DFT results

Within r²SCANh, Cu2CoSiO5 [C2/m] is found to have a formation energy of -1.7 eV/atom.

CaPdSn [Pnma] was studied in r²SCAN+rVV10, where its formation energy equals -0.9 eV/atom.

ordered CdSe<sub>0.5</sub>S<sub>0.5</sub> [I-42d] was studied in r²SCAN+rVV10, where its formation energy equals -0.8 eV/atom.

Within DFT (r2SCAN), CN [Pnnm] is found to have a formation energy of 0.4 eV/atom.

Within r²SCAN+rVV10, Tl<sub>2</sub>SiSe<sub>3</sub> [P-1] is found to have a formation energy of -0.5 eV/atom.

Within hybrid DFT (HSE06), Zn<sub>4</sub>BeS<sub>5</sub> [I-4m2] is found to have a formation energy of -1.0 eV/atom.

Sr<sub>3</sub>CuFe<sub>2</sub>O<sub>8</sub> [Pmm2] was studied in r²SCAN+U, where its formation energy equals -2.2 eV/atom.

Within DFT (r2SCAN), SrCaFeO<sub>3</sub>Cl [P4/nmm] is found to have a formation energy of -2.6 eV/atom.

Ni<sub>3</sub>TeO<sub>6</sub> [R3] was studied in DFT (r2SCAN), where its formation energy equals -1.2 eV/atom. In experiments on it, the formation enthalpy is -1265 kJ/mol (powder, 298 K, transpiration vapour pressure).

Within HSE06+D3, Zn<sub>3</sub>BeS<sub>4</sub> [I-42m] is found to have a formation energy of -1.0 eV/atom.

InAl<sub>2</sub>P<sub>3</sub> [Cc] was studied in DFT (r2SCAN), where its formation energy equals -0.6 eV/atom.

Within DFT (r2SCAN), Ho<sub>4</sub>Ir<sub>7</sub>Ge<sub>6</sub> [Im-3m] is found to have a formation energy of -1.0 eV/atom.